With EV93, we obtain for the (110) surface of ZnHfN2 (I-42d) (5.0 Å film) a computed lowest direct bandgap of 1.074 eV.

With DFT-LDA, we obtain for HfSn2S4Se2 (C2/m) a computed lowest direct bandgap of 0.452 eV.

Calculations on a (11-20)-oriented CdSnS2 surface (P6_3mc) (thickness t = 9.9 Å) with HSE yield a computed lowest direct bandgap of 2.156 eV.

With HSE, we obtain for a (001)-oriented PtPS surface (P2_13) (thickness t = 11.6 Å) a computed lowest direct bandgap of 0.607 eV.

With HISS, we obtain for a (001)-oriented KScTi2O6 surface (C2/c) (thickness t = 5.9 Å) a computed lowest direct bandgap of 6.058 eV.

With AM05, we obtain for a (100)-oriented PbSn4S5 surface (I4) (thickness t = 18.3 Å) a computed lowest direct bandgap of 1.119 eV.

With mBEEF, we obtain for a (100)-oriented CoPTe surface (Pca2_1) (thickness t = 8.7 Å) a computed lowest direct bandgap of 0.460 eV.

Calculations on a (100)-oriented GaAlNAs surface (Pmn2_1) (thickness t = 13.9 Å) with HSE yield a computed lowest direct bandgap of 1.488 eV.

With sX-LDA, we obtain for Mg2SeTe (R-3m) a computed lowest direct bandgap of 1.563 eV.

Calculations on the (100) surface of In3Al2As4Sb (Imm2) (8.5 Å film) with HSE yield a computed lowest direct bandgap of 1.653 eV.

With mBEEF, we obtain for a (010)-oriented Sr2GeNAs surface (P2_1/m) (thickness t = 5.9 Å) a computed lowest direct bandgap of 0.696 eV.

Calculations on CsRbTlSb (Imm2) with HSE yield a computed lowest direct bandgap of 1.015 eV.

With PBEsol+D3(BJ), we obtain for K2SrZn2S4 (C2/m) a computed lowest direct bandgap of 2.235 eV.

Calculations on the (100) surface of Cs3TaO4 (I-42m) (9.2 Å film) with r2SCAN+D3(BJ)-ATM yield a computed lowest direct bandgap of 2.958 eV.

With HSE06+D3, we obtain for a sheet of Ga8Te3Se5 (Cm) (1 layer) a computed lowest direct bandgap of 2.327 eV.

With GGA-PBEsol, we obtain for a (001)-oriented Na2Cu2ZrS4 surface (C2/m) (thickness t = 6.5 Å) (remark: doubtful: the gap is so narrow that the bands may be crossed or inverted) a computed lowest direct bandgap of 0.019 eV.

Calculations on the (001) surface of TiSe2 (Fd-3m) (7.5 Å film) with HSE yield a computed lowest direct bandgap of 0.488 eV. Experiment gives TiSe2 (P-3c1) a band gap of 0.09 eV (film, 3 layers, 10 K, ARPES).

Calculations on a free-standing 2D crystal of MgPbBr4 (P2/m) (1-layer) with HISS yield a computed lowest direct bandgap of 4.936 eV and a direction-averaged hole mass m_h (harmonic mean) of 0.771 m_0.

With HISS, we obtain for a (100)-oriented Ga2BN2P surface (Imm2) (thickness t = 8.0 Å) a computed lowest direct bandgap of 2.982 eV.

With HSE, we obtain for a free-standing 2D crystal of PbBi2Po4 (R-3m) (1-layer) a computed lowest direct bandgap of 1.200 eV and a direction-averaged hole mass m_h (harmonic mean) of 0.223 m_0.

With r2SCAN+D3(BJ), we obtain for a (001)-oriented Sr4CaO5 surface (I4/m) (thickness t = 5.1 Å) a computed lowest direct bandgap of 2.665 eV.

Calculations on a (11-20) film of In4NP3 (about 10 Å thick) with HISS yield a computed lowest direct bandgap of 1.615 eV.

Calculations on a (010)-oriented MgAgInSe3 surface (Cm) (thickness t = 4.2 Å) with HSE12s yield a computed lowest direct bandgap of 2.789 eV.

Calculations on a (100)-oriented cesium tetrafluoroarsenite surface (C2) (thickness t = 19.0 Å) with HSE yield a computed lowest direct bandgap of 6.320 eV.

With HISS, we obtain for a (11-20) slab of lithium hexafluoroplumbate(IV) (P-31m) (thickness t = 10.1 Å) a computed lowest direct bandgap of 3.082 eV.

Calculations on a (11-20)-oriented MgBeZnTe3 surface (P3m1) (thickness t = 6.4 Å) with GGA-PBEsol yield a computed lowest direct bandgap of 1.831 eV.

With HSE, we obtain for a (11-20)-oriented Rb2YScS4 surface (P-3m1) (thickness t = 7.8 Å) a computed lowest direct bandgap of 3.307 eV.

Calculations on a (111)-oriented fluorite cerium(IV) oxide surface (thickness t = 9.3 Å) with r2SCAN+D4 yield a computed lowest direct bandgap of 2.226 eV. In experiments on bulk CeO2 (cubic fluorite, Fm-3m), the smallest direct gap is 3.27 eV (powder, UV-vis absorption).

With HSE, we obtain for the (10-10) surface of CaAuSb (P63mc) (4.0 Å film) a computed lowest direct bandgap of 0.892 eV.

With r2SCAN+D3(BJ), we obtain for a sheet of YBr3 (R-3) (4 layers) a computed lowest direct bandgap of 4.525 eV.

With vdW-DF2, we obtain for Sr3PbTe4 (P4/mmm) a computed lowest direct bandgap of 1.394 eV.

Calculations on a free-standing 2D crystal of zirconium(IV) selenide (R-3m) (2-layer-thick film) with HSE06+D3 yield a computed lowest direct bandgap of 1.876 eV and a direction-averaged hole mass m_h (harmonic mean) of 0.196 m_0. In the lab, bulk ZrSe2 (P-3m1) shows a smallest direct gap of 1.61 eV.